Simulation summary

## ferroelectric lithium niobate (R3c), antimony replacing lithium (SbLi), 1 out of 8
optB88-vdW results
theoretical largest eigenvalue gap in the neighborhood of the Fermi level: 1.832 eV
theoretical electronic gap between occupied and empty levels: 0.000 eV
experiment: undoped LiNbO3 (trigonal, R3c): band gap 4.0 eV

## vysotskite (palladium sulfide) (P42/m), gold replacing palladium (AuPd) (site 2 of 3), 1 out of 16
DFT-HSE06 results
theoretical largest eigenvalue gap in the neighborhood of the Fermi level: 0.541 eV
theoretical electronic gap between occupied and empty levels: 0.000 eV
experiment: PdS (P42/m): band gap 1.6 eV (approximate, n-type)

## cubic antiperovskite Ca3SiO, arsenic replacing silicon (AsSi), 1 out of 7
DFT-HSE06 results
theoretical largest eigenvalue gap in the neighborhood of the Fermi level: 0.535 eV
theoretical electronic gap between occupied and empty levels: 0.000 eV
experiment: undoped Ca3SiO (Pnma): band gap 0.87 eV (powder, diffuse reflectance)

## tellurium tetraiodide (P-1), neutral vacant iodine site (VI) (site 3 of 4), 30-atom supercell
B3LYP results
remark: doubtful
theoretical largest eigenvalue gap in the neighborhood of the Fermi level: 1.240 eV
theoretical electronic gap between occupied and empty levels: 1.240 eV

## CrFCl2 (Immm), S substituting for Cl, 1 in 16
DD-RSH-CAM results
theoretical largest eigenvalue gap in the neighborhood of the Fermi level: 3.713 eV
theoretical electronic gap between occupied and empty levels: 3.713 eV
total magnetic moment per cell: 1 Bohr magnetons
largest local magnetic moment (spin contribution): 2.652 Bohr magnetons

## VMoWSe6, neutral vacant selenium site (Va_Se) (next to 1 V and 2 W) in a sheet, 27-atom supercell
HSEsol results
remark: doubtful: the step to a band edge, which was taken from another method's bands, may not hold here
theoretical largest eigenvalue gap in the neighborhood of the Fermi level: 0.968 eV
theoretical electronic gap between occupied and empty levels: 0.968 eV

## kesterite-type CZTS, phosphorus replacing sulfur (PS), 1 out of 16
DFT-r2SCAN results
theoretical largest eigenvalue gap in the neighborhood of the Fermi level: 0.470 eV
theoretical electronic gap between occupied and empty levels: 0.000 eV

## Ba2TiO4 (P21/c), Zr substituting for Ti, 1 in 4
DFT-HSE06 results
theoretical largest eigenvalue gap in the neighborhood of the Fermi level: 5.608 eV
theoretical electronic gap between occupied and empty levels: 5.608 eV